## La2In3Sn3 (P4mm)
r²SCAN results
mean ε2 of the transitions between bands from 800 to 2500 nm: 61.8
mean absorption of a small sphere in water from 700 to 1350 nm: 2.94 μm² per μm³
mean absorption of a small sphere in water from 400 to 700 nm: 14.7 μm² per μm³

## ScIn3O6 (R3)
r²SCAN+rVV10 results
formation energy: -2.4 eV/atom

## AgAl3As2Te2 (P-4m2)
ensemble Monte Carlo (on r²SCAN's valleys corrected by HSE06) results
fall of the electrons' velocity between the field of its maximum and twice that field: 17 %
maximum drift velocity of electrons: 1.26 10⁷ cm/s
field at which electrons reach 90% of their maximum velocity: 44 kV/cm
electron mobility along the field by Monte Carlo: 430 cm²/(V s)
mean energy of electrons at 100 kV/cm: 0.271 eV
mean velocity of electrons over their first 50 nm at 100 kV/cm: 1.61 10⁷ cm/s

## orthorhombic MgGeN2 (Pna21)
HSE results
calculated least direct gap: 4.15 eV
experimental value: MgGeN2 (Pna21): band gap 4.28 eV (film, optical transmittance)

## Ca30FeVO32 (P4/mmm)
Boltzmann equation in r²SCAN+U results
remark: without scattering by spins
ratio of the best direction's lattice thermal conductivity to the worst's at 300 K by the Boltzmann equation in r2SCAN+U: 1.04
lattice thermal conductivity in r2SCAN+U at 300 K in the worst direction: 12.5 W/(m K)
mean lattice thermal conductivity at 300 K by the Boltzmann equation in r2SCAN+U: 12.67 W/(m K)

## (001)-oriented Ag2CrCl6 surface (P-1)
r²SCAN+rVV10 results
surface energy: 0.1 J/m2

## (11-20)-oriented Zn(OH)Cl surface (P63mc)
r²SCAN+rVV10 results
surface energy: 0.4 J/m2

## calcite-type GaBO3
HSE results
volume: 9 Å³/atom
experimental value: volume 8.53 Å³/atom (100 K, diffraction)

## Mg2GeO4 (Fd-3m)
r²SCAN+rVV10 results
shear modulus: 110 GPa
Young's modulus: 274 GPa
experimental value: shear modulus 110 GPa (spinel, single crystal, 298 K)

## Y6TeO12 (R-3)
derived from AMSET without the carriers' screening of phonons (r²SCAN's bands fitted to HSE06's, with spin-orbit coupling), and from the phonons' Boltzmann equation (r²SCAN) results
peak figure of merit with electrons at 900 K for the lattice scaled from 300 K: 0.0467

## Cd3BeSe4 (P-43m)
r²SCAN results
electronic permittivity: 6.32
lowest optical vibration at Γ: 45 cm⁻¹
highest vibration at Γ, with the longitudinal shift: 435 cm⁻¹
mean frequency of the polar vibrations: 146 cm⁻¹

## Ti5Zn2Al (I4/mmm)
r²SCAN results
shear modulus: 66 GPa
Young's modulus: 166 GPa

## Mg2Ge3O8 (P63mc), (10-12) surface
r²SCAN+U results
remark: may be polar
surface energy: 1.4 J/m2

## Li4Cr5Ti3O16 (P2)
r²SCAN+U results
formation energy: -2.7 eV/atom

## NaNb2O4 (Pbcm)
r²SCAN results
volume: 13 Å³/atom

## Ba3Cu4As4 (C2/m), (30-1) surface
r²SCAN results
work function: 1.6 eV